Calculated properties

Task: estimate the PBE0@PBE result for Ba₂CaTeO₆ (space group I4/m).
Answer: calculated direct band gap 6.203 eV

Task: estimate the HSE06@PBE result for ZrWO5 (space group I4mm).
Answer: calculated direct band gap 3.169 eV

Q: What does mBJ give for InGaScAlO₆ (space group R3) (-0.5% [0001] uniaxial strain)?
A: The calculated direct band gap is 5.052 eV.

Task: estimate the GW (G0W0 from PBEsol) result for MoSSe (space group P-6m2).
Answer: calculated direct band gap 1.380 eV

Q: What does r2SCAN meta-GGA give for ScYN₂ (space group P4/mmm)?
A: The calculated direct band gap is 0.427 eV.

Task: estimate the DFT-LDA result for WSSe (space group P6̄m2) (-1% biaxial strain parallel to (0001)).
Answer: calculated direct band gap 1.177 eV
As measured, WSSe (alloy, P63/mmc) has an optical gap of 1.77 eV (1 layer, micro-photoluminescence peak).

Q: What does PBE0+D3(BJ) give for Sr2SnTiO6 (space group Pmm2)?
A: The calculated direct band gap is 5.176 eV.

Task: estimate the DFT (PBEsol) result for Y₆ScGaN₈ (space group C2/m) (+3% [010] uniaxial strain, lateral dimensions fixed).
Answer: calculated direct band gap 0.575 eV

Task: estimate the PBE0@PBE result for BaSrCd₄As₄ (space group P3̄m1) (under 2 GPa pressure).
Answer: calculated direct band gap 1.534 eV

Task: estimate the PW91 result for ScGaO3 (space group R3c).
Answer: calculated direct band gap 3.672 eV

Task: estimate the r²SCAN+rVV10 result for a sheet of ZnTe.
Answer: calculated direct band gap 1.272 eV

Task: estimate the HSE06 hybrid DFT result for a sheet of InScSTe2 (+2% biaxial strain in its plane).
Answer: calculated direct band gap 1.860 eV

Q: What does HSE06 hybrid DFT give for ScInAl₂O₆ (space group P3̄m1)?
A: The calculated direct band gap is 4.801 eV.

Task: estimate the RPBE result for layered perovskite LiLaTiO₄ (-0.75% biaxial strain parallel to (001)).
Answer: calculated direct band gap 2.440 eV

Q: What does PBE0@PBE give for ordered In₀.₅Al₀.₅P (space group P4̄m2) (-0.5% [001] uniaxial strain)?
A: The calculated direct band gap is 3.149 eV.
In experiments on In0.5Al0.5P (alloy, F-43m), the smallest direct gap is 2.61 eV (film, 6e+17 carriers per cm³, p-type cladding layer in laser structure, photoreflectance).

Q: What does r2SCAN meta-GGA give for CsLiTa₂O₆ (space group P4/mmm) (using the RbLiTa₂O₆ cell parameters)?
A: The calculated direct band gap is 2.535 eV.

Task: estimate the GLLB-SC result for BiSbSTe₂ (space group Pm) (ε_biax = +2.25% in the (001) plane, all other strains zero).
Answer: calculated direct band gap 0.740 eV

Q: What does HSE06@PBE give for SnGe4SiN8 (space group C2/m) (+2.4% biaxial strain in the (010) plane)?
A: The calculated direct band gap is 1.745 eV.

Task: estimate the r²SCAN+D3(BJ) result for Cd4ZnHgTe6 (space group Pm) (+0.75% uniaxial strain along [010]).
Answer: calculated direct band gap 0.874 eV

Q: What does r2SCAN meta-GGA give for Cd₂Al₃GaS₈ (space group C2) (ε_biax = +4.5% in the (010) plane, all other strains zero)?
A: The calculated direct band gap is 2.594 eV.

Q: What does PBE+D3(BJ) give for CdHgBr₂I₂ (space group P4̄m2) (-1% [110] uniaxial strain)?
A: The calculated direct band gap is 1.264 eV.

Task: estimate the HSE06 hybrid DFT result for Cu2GaInO4 (space group P-3m1).
Answer: calculated direct band gap 3.011 eV

Q: What does rev-vdW-DF2 give for Tl₂SnTe₃ (space group C2/m) (ε_biax = +2.4% in the (001) plane, all other strains zero) (remark: doubtful: the gap is so narrow that the bands may be crossed or inverted)?
A: The calculated direct band gap is 0.044 eV.

Task: estimate the PBE+D3(BJ) result for ScSbSe₂Te (space group R3m).
Answer: calculated direct band gap 0.656 eV